DFT results

monoclinic Ba2SiSe3S (P21, monoclinic) by DFT-PBEsol (remark: doubtful) -> average electron effective mass 0.52 m_0
monoclinic VTa4HfC4 (P2/m, monoclinic) by DFT-PBEsol -> N(E) within ~0.4 eV of EF 0.321 states/eV per atom
monoclinic RuP4, (010) slab, 7.0 Å film by DFT-HSE06 -> ionization potential 5.57 eV
orthorhombic Ru2GdB2 (Fddd, orthorhombic) by DFT-HSE06 -> theoretical band gap Eg 0.00 eV
HfAuAl (P-6m2), (11-20) surface, 11.0 Å film by DFT-r2SCAN -> mean nearest-neighbour distance 2.683 Å, film thickness measured between the outermost atomic centers 9.214 Å, shortest interatomic distance 2.487 Å
NbMn2S6, O substituting for S (next to 1 Mn and 2 Nb) in a sheet, 1 in 18 by r2SCAN+rVV10 -> N(E) within ~0.4 eV of EF 0.267 states/eV per atom, spin polarization around the Fermi energy -41.23 %, maximum spin magnetic moment on a single atom 2.947 μ_B
hexagonal Nb2CN (P-6m2, hexagonal), C_N⁰ center, 32-atom cell, from the pure elements by PBEsol+D3(BJ)-ATM -> formation energy 1.74 eV
orthorhombic Zn4BeSe3Te2 (Imm2, orthorhombic) by DFT-PBEsol -> hole effective mass mh* harmonically averaged over directions 0.243 m_0, VRH shear modulus G 29.25 GPa, VRH-averaged elastic modulus E 75.61 GPa, ν (Hill average) 0.292, longitudinal wave velocity of the polycrystalline aggregate 4.286 km s⁻¹
tetragonal Pt5Ti3 (P4/mmm, tetragonal), (110) slab, 9.3 Å film by DFT-PBEsol -> N(E) within ~0.2 eV of EF 0.700 states/eV per atom
orthorhombic VMoW2Te8 (Imm2, orthorhombic) by r2SCAN+rVV10 -> N(E) within ~0.4 eV of EF 0.335 states/eV per atom, spin polarization around the Fermi energy -12.50 %, maximum spin magnetic moment on a single atom 1.245 μ_B
TiV5Mo2 (I4/mmm) by DFT-HSE06 -> volume 14.0 A^3/atom
hexagonal ordered Ge1.5Si1.5N4 (P-6, hexagonal), Si_i⁰ center, 28-atom cell, from the pure elements by DFT-PBEsol -> formation energy 2.43 eV
Ru2CuAl3, (010) film, about 12 Å thick ({110} on the underlying cubic axes), with Ir for the outermost Ru by PBEsol+DMFT -> theoretical band gap Eg 0.00 eV
Ni2AgAl3 (P4/mmm), (110) surface, 10.2 Å film by rev-vdW-DF2 (remark: doubtful) -> N(E) within ~0.2 eV of EF 0.417 states/eV per atom
hexagonal SnAgNb4C2 (P-6m2, hexagonal) by DFT (LDA) -> N(E) within ~0.2 eV of EF 0.542 states/eV per atom
trigonal Co3Fe2Ge (P-3m1, trigonal), (10-10) slab, 3.4 Å film by DFT-r2SCAN -> surface formation energy 2.42 J/m²
trigonal CuScY (P31m, trigonal), Vac_Cu⁰ center (3-fold site), 27-atom cell by DFT-r2SCAN -> average nearest-neighbor outward relaxation at the defect site -0.407 Å, displacement d_max of the most displaced host atom 0.415 Å
rhombohedral Al4Pd2RuLa (R-3m, rhombohedral) by DFT (LDA) -> N(E) within ~0.4 eV of EF 0.437 states/eV per atom
Ir2PtNiAl4 (P4mm) by r2SCAN+rVV10 -> N(E) within ~0.4 eV of EF 0.269 states/eV per atom
tetragonal MgCa2Ba (P4/mmm, tetragonal), Zn_Mg center, 1 in 8 by PET-MAD-S 1.6 (machine-learned potential) -> substitution energy -0.15 eV
monoclinic Nb2O5 (P21/m, monoclinic) by r2SCAN+D3(BJ) -> volume 12.4 A^3/atom; vs expt.: Nb2O5 (C2/c): volume = 11.91 Å³/atom (diffraction)
monoclinic SnSe5 (C2/m, monoclinic), 2D form, 1 layer by DFT (LDA) -> ionization potential 6.06 eV
orthorhombic AlNiCa (Pbcm, orthorhombic) by DFT-r2SCAN -> a-axis length 5.608 Å, unit-cell parameter b 7.554 Å, c-axis length 5.394 Å, density ρ 3.655 g/cm³, mean nearest-neighbour distance 2.566 Å, shortest interatomic distance 2.443 Å
CrAl8 (I4/mmm), (001) surface, 5.9 Å film by DFT-r2SCAN -> magnetic moment 0.43 Bohr magnetons per atom